We ran rev-vdW-DF2 on PAsO₄ [Pnma, No. 62] and found that its volume is 13 Å³/atom. Measurements on it find a volume of 12.71 Å³/atom (diffraction). When Ba₂ZrTiO₆ [Fm3̄m, No. 225] is calculated with r²SCAN, the volume is 14 Å³/atom.